| Formula | Space group | Case | lab value | Functional | Remark | Result |
|---|---|---|---|---|---|---|
| Ca3S2BrCl | Cm | - | - | PBEsol | - | ⟨dNN⟩ (Ca site, 6-fold coordination) 2.819 Å |
| strontium metasilicate (SrSiO3) | Pm-3m, no. 221 | uniaxially strained by +3% along [110] | unstrained SrSiO3 (C2/c): volume 14.87 Å³/atom (293 K, diffraction) | r2SCAN | - | average volume per atom 10 Å³/atom |
| Mn2Fe2Ni | I4mm, no. 107 | - | - | PBEsol+DMFT | - | largest paramagnetic-state d-shell local moment at long times 3.601 Bohr magnetons; largest instantaneous d-electron local moment 3.743 Bohr magnetons |
| InGa2AlO6 | R-3, no. 148 | (0001) in-plane biaxial strain of -0.75% | - | r2SCAN | - | cell parameter a 5.123 Å; c lattice constant 13.70 Å; theoretical density 6.035 g/cm³; average nearest-neighbor distance ⟨dNN⟩ 1.919 Å; d_min(In–first shell) 2.153 Å; d_max from In to its first coordination shell 2.153 Å |
| In2Al2NSb3 | P-4m2, no. 115 | - | - | HSE06 | - | formation energy from the elements 0.0 eV atom⁻¹ |
| ZrPtGe | P-62m | - | - | PBEsol | - | formation energy from the elements -1.0 eV atom⁻¹ |
| HfRhSi2 | Pmn21, no. 31 | - | - | HSE06 | without LO-TO splitting | top zone-centre optical mode 414 1/cm |
| beta-As2Te3 | R-3m | -3% uniaxial strain along [0001] | unstrained As2Te3 (C2/m): band gap 1.0 eV (298 K) | HISS | - | theoretical band gap 0.4 eV |
| AgHBrI | Pm, no. 6 | - | - | r2SCAN | - | ⟨dNN⟩ (Ag site, 10-fold coordination) 3.464 Å |
| ZnAg3 | Pm-3m, no. 221 | - | - | r2SCAN | - | density of states within about 0.2 eV of the Fermi energy 0.257 states/eV per atom; average Fermi velocity 13.13 10⁵ m/s |
| Y4Ga3Si | Cm | - | - | r2SCAN | - | formation energy from the elements -0.8 eV atom⁻¹ |
| Hf4BN3 | Pm-3m, no. 221 | - | - | r2SCAN | - | theoretical density 13.16 g/cm³; average nearest-neighbor distance ⟨dNN⟩ 2.296 Å; cell parameter a 4.591 Å; ⟨dNN⟩ (Hf site, 6-fold coordination) 2.296 Å |
| famatinite-type Cu3AsSe4 | - | uniaxially strained by +0.8% along [001] | - | OFR2 | - | average volume per atom 21 Å³/atom |
| Ta3TiW2C3 | P3m1, no. 156 | - | - | PET-OMat-S (machine-learned potential) | doubtful: the cell is unstable against strain in DFT | bulk modulus B0 237 GPa |
| Ge2Sn4SiC | Amm2 | -0.8% uniaxial strain along [100] | - | WC | - | density of states within about 0.2 eV of the Fermi energy 0.193 states/eV per atom |
| HfNi4Cu | F-43m | - | - | PBEsol | without LO-TO splitting | top zone-centre optical mode 418 1/cm |